AM05 gives Cd₂Zn₂RhSc [Imm2] an average volume per atom of 16.6 Å³/atom.
rigid-ion Morse (force field) predicts that TiO₂ (titanium dioxide) [P3₂21] has an average volume per atom of 19.2 Å³/atom. When TiO2 (P42/mnm) is measured, the volume is 10.41 Å³/atom (diffraction).
GFN1-xTB (tight binding) gives Be4CdTe5 [I-4m2] (-1.6% uniaxial strain along [001]) an average volume per atom of 23.5 Å³/atom.
r²SCAN+SOC predicts that PtRuW₂ [I4/mmm] has an average volume per atom of 14.9 Å³/atom.
MACE-MPA-0 (machine-learned potential) gives Mn₂SrBa₂O₈ [R3̄m] ((0001) biaxial strain, ε = -0.75%) an average volume per atom of 15.4 Å³/atom.
DFT-r2SCAN predicts that PdNiV₄ [P2/m] has an average volume per atom of 12.9 Å³/atom.
PET-OMat-S (machine-learned potential) predicts that K2Y2Se3S [Cm] has an average volume per atom of 29.1 Å³/atom.
DFT-PBEsol predicts that Ba4PoTe3 [Pm-3m] has an average volume per atom of 42.4 Å³/atom.
DFT-HSE06 predicts that Cu₃W [P6₃/mmc] has an average volume per atom of 12.8 Å³/atom.
r²SCAN+SOC predicts that Sn₂Pb₂SSe₃ [Pmm2] has an average volume per atom of 27.9 Å³/atom.
HSE12s predicts that CrMoSi4C6 [P3m1] has an average volume per atom of 10.8 Å³/atom.
DFT-PBEsol gives B11 AuTi [P4/nmm] (uniaxially strained by +2.4% along [001]) an average volume per atom of 16.5 Å³/atom. When unstrained AuTi (Pm-3m) is measured, the volume is 17.23 Å³/atom (diffraction).
DFT-r2SCAN predicts that In₄PN₂Sb [Pm] has an average volume per atom of 21.7 Å³/atom.
PET-MAD-S 1.6 (machine-learned potential) predicts that ordered Ta₀.₅Nb₀.₅Bi [Pmm2] has an average volume per atom of 22.9 Å³/atom.
DFT-PBEsol gives LuFrTe₂ [P6₃/mmc] an average volume per atom of 37.3 Å³/atom.
TM gives A15 Mo3Sn [Pm-3n] an average volume per atom of 16.4 Å³/atom.
DFT (LDA) gives Sn₂Pb₂Se₂TeS [Cm] an average volume per atom of 26.8 Å³/atom.
PET-OMat-S (machine-learned potential) gives Ba2Sr2InGa3Al4 [I4mm] an average volume per atom of 28.1 Å³/atom.
BEEF-vdW gives SnO2 [P42/nmc] an average volume per atom of 12.1 Å³/atom. In the lab, SnO2 (P42/mnm) shows a volume of 11.92 Å³/atom (diffraction).
GFN1-xTB (tight binding) predicts that TiSe₂ (titanium diselenide) [P4₂/mnm] (remark: doubtful: it relaxed to a cell whose proportions differ from the given one's by over 8%) has an average volume per atom of 21.1 Å³/atom. In experiments on TiSe2 (P-3m1), the volume is 21.80 Å³/atom (diffraction).
MACE-MPA-0+D3(BJ) (machine-learned potential) predicts that HfZrS4 [P-3m1] (+1.5% biaxial strain in the (0001) plane) has an average volume per atom of 22.3 Å³/atom.
DFT-HSE06 gives ScCs₂O₆Cl [Fm3̄m] an average volume per atom of 13.1 Å³/atom.
r²SCAN+D3(BJ) gives WIn₂Ba₃O₉ [P3̄m1] an average volume per atom of 14.3 Å³/atom.
DFT-PBEsol predicts that ordered AlP₀.₅As₀.₅ [P3m1] ((0001) biaxial strain, ε = -2.4%) has an average volume per atom of 20.9 Å³/atom.
DFT-HSE06 gives YNa₃O₃ [Pm3̄m] an average volume per atom of 14.3 Å³/atom.
DFT-PBEsol gives Cu₄HfSc [P4/mmm] an average volume per atom of 14.6 Å³/atom.
DFT-HSE06 gives TaKAs₂ [I4̄2d] an average volume per atom of 34.1 Å³/atom.
PET-MAD-S 1.6 (machine-learned potential) predicts that AlAg₂AsS₄ [P1] has an average volume per atom of 22.0 Å³/atom.
PET-OMat-S (machine-learned potential) predicts that PbSr₃O₄ [Amm2] ((100) biaxial strain, ε = +1.5%) has an average volume per atom of 18.3 Å³/atom.
PET-OMAD-S (machine-learned potential) predicts that Bi₂Te₃ (bismuth telluride) [R3̄c] has an average volume per atom of 37.3 Å³/atom. Experiment gives Bi2Te3 (R-3m) a volume of 33.95 Å³/atom (diffraction).
DFT-HSE06 predicts that ZnPt₂B [Imma] has an average volume per atom of 14.1 Å³/atom.
DFT (LDA) predicts that Sn₂Mg₂P₃As [C2] ((001) biaxial strain, ε = +1.5%) has an average volume per atom of 25.6 Å³/atom.